Computed values

With DFT-PBEsol, we obtain for Mg5FeS6 (C2/m, no. 12) a magnetic moment per atom of 0.33 μ_B/atom.
With optB88-vdW, we obtain for MnPt9Au2 (P4/mmm, no. 123) (biaxial ε_∥ = -0.75%, (100) plane) a magnetic moment per atom of 0.37 μ_B/atom.
With LAK, we obtain for Ba3FeSn2O9 (P-3m1, no. 164) a magnetic moment per atom of 0.27 μ_B/atom.
With WC, we obtain for Cs2KMoF6 (Fm-3m, no. 225) a magnetic moment per atom of 0.30 μ_B/atom.
Calculations on Fe5Co6Ga (Cmmm) (+2.25% shear strain between [001] and [010]) with DFT-PBEsol yield a magnetic moment per atom of 1.93 μ_B/atom.
With rev-vdW-DF2, we obtain for VZrS2Se2 (P-3m1) (at 3 GPa) a magnetic moment per atom of 0.15 μ_B/atom.
Calculations on Gd2Pd6In (P-3m1, no. 164) with DFT-r2SCAN yield a magnetic moment per atom of 1.60 μ_B/atom.
With r2SCAN+rVV10, we obtain for Cu5Fe (Cmmm, no. 65) a magnetic moment per atom of 0.51 μ_B/atom.
With DFT-r2SCAN, we obtain for LaMnO3 (Pm-3m) a magnetic moment per atom of 0.80 μ_B/atom.
With DFT-PBEsol, we obtain for CaCoSb2 (P4/nmm, no. 129) (at p = 8 GPa) a magnetic moment per atom of 0.13 μ_B/atom.
With PBEsol+SOC, we obtain for VMn2Si (P4/mmm, no. 123) (biaxial ε_∥ = +1.5%, (001) plane) a magnetic moment per atom of 0.21 μ_B/atom.
Calculations on Fe2Pd9Cu (P4/mmm, no. 123) with DFT (LDA) yield a magnetic moment per atom of 0.70 μ_B/atom.
With DFT-PBEsol, we obtain for nickel orthotitanate (Fd-3m, no. 227) a magnetic moment per atom of 0.57 μ_B/atom.
Calculations on Ag2FeGeSe4 (Pmn21) with DFT-PBEsol (remark: not the ground state) yield a magnetic moment per atom of 0.49 μ_B/atom.
Calculations on SmFe2C2 (I4/mmm, no. 139) with DFT-PBEsol yield a magnetic moment per atom of 1.06 μ_B/atom.
Calculations on Ca2CoNi3 (C2/m) (+3.6% uniaxial strain along [010], other dimensions held) with DFT-r2SCAN yield a magnetic moment per atom of 0.04 μ_B/atom.
Calculations on Co4PtMn3 (R3m, no. 160) with DFT-PBEsol (remark: doubtful) yield a magnetic moment per atom of 0.53 μ_B/atom.
With DFT-PBEsol, we obtain for strontium copper tungstate (C2/m, no. 12) a magnetic moment per atom of 0.10 μ_B/atom.
With rev-vdW-DF2, we obtain for VReSe2Te2 (P-6m2, no. 187) a magnetic moment per atom of 0.14 μ_B/atom.
Calculations on GdF3 (P63/m) with OFR2 yield a magnetic moment per atom of 1.75 μ_B/atom. In the lab, GdF3 (Pnma) shows a saturation moment per atom of 1.75 μB (powder, 2 K, VSM magnetometry).
Calculations on Mn2MoN (R3m, no. 160) with DFT (LDA) yield a magnetic moment per atom of 0.21 μ_B/atom.
With DFT-r2SCAN, we obtain for MnGe4Te5 (I4, no. 79) (remark: not the ground state) a magnetic moment per atom of 0.50 μ_B/atom.
With DFT (LDA), we obtain for Fe3Cu (P4/mmm, no. 123) (keeping the Fe3Ir lattice) a magnetic moment per atom of 1.90 μ_B/atom.
Calculations on Cu4MnTe3Se (Cm, no. 8) with DFT-PBEsol yield a magnetic moment per atom of 0.34 μ_B/atom.